First-principles data

Calculations on RbRhTe₂ (R3̄m, #166) with LAK yield a mean atomic volume of 31.0 Å³ per atom.
Calculations on ordered Si₀.₅Sn₀.₅ (R3̄m, #166) with GFN1-xTB (tight binding) yield a mean atomic volume of 27.4 Å³ per atom.
With DFT (r2SCAN), we obtain for KAgO₂ (C2/c, #15) a mean atomic volume of 19.7 Å³ per atom.
Calculations on Bi2Ti4O11 (C2/m) (-1% biaxial strain in the (001) plane) with DFT-PBEsol yield a mean atomic volume of 12.0 Å³ per atom. Experimentally, unstrained Bi2Ti4O11 (C2/m) has a volume of 12.24 Å³/atom (diffraction).
Calculations on Fe2NiSi (F-43m) with DFT-PBEsol yield a mean atomic volume of 10.8 Å³ per atom.
With MACE-MPA-0 (machine-learned potential), we obtain for ordered LiSrBr₀.₅Cl₂.₅ (P1, #1) a mean atomic volume of 27.3 Å³ per atom.
Calculations on Fe₂CoGe (P4/mmm, #123) with HISS yield a mean atomic volume of 13.0 Å³ per atom.
Calculations on TaW (Cmm2, #35) with r2SCAN+SOC yield a mean atomic volume of 16.8 Å³ per atom.